DFT results

We ran r²SCAN on KAlH₂ [Cmcm] and found that its volume is 19.2 Å³ per atom.

When Nb₄GePN₂ [P6̄m2] is calculated with WC, the volume is 13.6 Å³ per atom.

When Ti₂VMo₂ [R3̄m] is calculated with r2SCAN+SOC, the volume is 15.4 Å³ per atom.

We ran r2SCANh on LaAgTe₂ [P4̄2₁m] and found that its volume is 33.7 Å³ per atom.

When NaRb₂TlF₆ [R3̄] (biaxial ε_∥ = -1.5%, (0001) plane) is calculated with TM, the volume is 16.6 Å³ per atom.

When Ti₂GaC [R3m] is calculated with rMS-RPBEl, the volume is 13.8 Å³ per atom.

We ran rigid-ion Morse (force field) on SrCa₄O₅ [C2/m] (biaxial ε_∥ = -0.8%, (001) plane) and found that its volume is 14.1 Å³ per atom.

When MgPbS₂ [P6₃mc] is calculated with r2SCAN+rVV10+SOC, the volume is 25.4 Å³ per atom.

We ran r2SCAN+rVV10 on SrTa2O6 [P4/mmm] and found that its volume is 13.6 Å³ per atom. In experiments on SrTa2O6 (Pnma), the volume is 13.12 Å³/atom (diffraction).

When Cd₂Hg₄STe₅ [P3m1] (uniaxially strained by +1% along [11̄00]) is calculated with r2SCAN+SOC, the volume is 33.6 Å³ per atom.

We ran r2SCAN+D3(BJ) on CsRb₃Se₂ [P4̄m2] and found that its volume is 44.2 Å³ per atom.

We ran PET-OMat-S (machine-learned potential) on Zn₂AgGa [P4/mmm] and found that its volume is 16.5 Å³ per atom.